## S3Sn [P21/m]
r2SCAN+rVV10 results
magnetization M: 0.0 μ_B/atom

## LaMn3O12Rh4 [Im-3]
HSE results
magnetization M: 0.0 μ_B/atom

## Mo3N2 [Immm]
r2SCAN+rVV10 results
magnetization M: 0.0 μ_B/atom

## Ti15SnS32 [R-3m]
r2SCANh results
magnetization M: 0.0 μ_B/atom

## CdNi [P4/mmm]
r²SCAN results
magnetization M: 0.0 μ_B/atom

## BaBi2Pd2 [P21/m]
r²SCAN results
magnetization M: 0.0 μ_B/atom

## Ge4Ni7Y3 [Immm]
r²SCAN results
magnetization M: 0.0 μ_B/atom

## CoNi2 [Immm]
r²SCAN results
magnetization M: 1.1 μ_B/atom

## Lu2O7V2 [C2/m]
r²SCAN results
remark: the magnetic order is undecided
magnetization M: 0.2 μ_B/atom
experiment: Lu2O7V2 (Fd-3m): net moment = 0.176 μB/atom (at 5 K, by magnetisation measurements, on a polycrystal)

## Cu15InO16Sr8 [C2/m]
HSE results
magnetization M: 0.0 μ_B/atom

## TlMo6O17 [P-3m1]
r²SCAN results
magnetization M: 0.0 μ_B/atom

## FeGe53 [F-43m]
r²SCAN results
magnetization M: 0.0 μ_B/atom

## GeSSe [I212121]
r2SCAN+rVV10 results
magnetization M: 0.0 μ_B/atom

## CuPd3 [I4/mmm]
OFR2 results
magnetization M: 0.0 μ_B/atom

## Li4MgSi [P6/mmm]
r²SCAN results
magnetization M: 0.0 μ_B/atom

## Ca4Cu3Pd [Pmm2]
DFT-LDA results
magnetization M: 0.0 μ_B/atom